DFT results

formula; symmetry; case; functional; remark; volume [Å^3/atom]; lab value
W2TiMoSe8; P3m1, no. 156; -; rev-vdW-DF2; -; 21; -
USi3; Pm-3m; -; HSE06 hybrid DFT; -; 16; volume = 16.44 Å³/atom (diffraction)
BaCu2TiS4; I222, no. 23; at 4.5 GPa; r2SCAN meta-GGA; -; 21; -
PdAg; P21/m, no. 11; -; r2SCAN meta-GGA; -; 16; -
γ-Nb4N3; I4/mmm, no. 139; -0.75% uniaxial strain along [110]; r2SCAN meta-GGA; -; 12; -
Ni (nickel); Fm-3m, no. 225; -; MACE-MPA-0 (machine-learned potential); -; 11; volume = 10.94 Å³/atom (diffraction)
Ta2Ti2Cu3; P3m1; -; r2SCAN meta-GGA; -; 15; -
RuMo4Ni; P3m1; at 7.5 GPa; CHGNet 0.3.0 (machine-learned potential); -; 14; -
LiCrSe2; P-3m1, no. 164; -; DFT (PBEsol); -; 18; -
InGaB2N4; P3m1, no. 156; -; DFT-LDA; -; 9; -
Pb2CdSnTe4; R3m; -; PET-OMat-S (machine-learned potential); -; 33; -
HfTiRhAu3; P4mm, no. 99; -; BLYP; -; 18; -
KO (potassium peroxide); Cmce, no. 64; +0.75% uniaxial strain along [100]; r2SCAN meta-GGA; -; 19; unstrained KO (Cmce): volume = 19.10 Å³/atom (diffraction)
Al3B3Sb4As2; P3m1, no. 156; -1.6% biaxial strain in the (0001) plane; HSE06 hybrid DFT; -; 21; -
Ti2Rh; I4/mmm; +1.5% uniaxial strain along [001]; HSE06 hybrid DFT; -; 15; -
U2Fe2Ga; P4/mbm, no. 127; -; DFT-LDA; -; 15; -
MnFe4Co4Ni; P4mm, no. 99; -; SevenNet-l3i5 (machine-learned potential); -; 11; -
C6H11NO2; Pna21; at 6 GPa; HSE06+D3; -; 7; -
TaCoIrAl5; P2; Pmm2 order; r2SCAN meta-GGA; -; 14; -
HfTi2Cr2N5; R-3m, no. 166; -; r2SCAN meta-GGA; "not the ground state; doubtful"; 10; -
Ti2TaVN2; P4mm, no. 99; -1.5% biaxial strain in the (100) plane; MS1; -; 12; -
Ti2NbMo3; R-3m; -; r2SCAN+rVV10; -; 17; -
PdAg6; R-3m; at 10 GPa; DFT (PBEsol); -; 15; -
BaPt3Cu2; P6/mmm, no. 191; -; r2SCAN meta-GGA; -; 18; -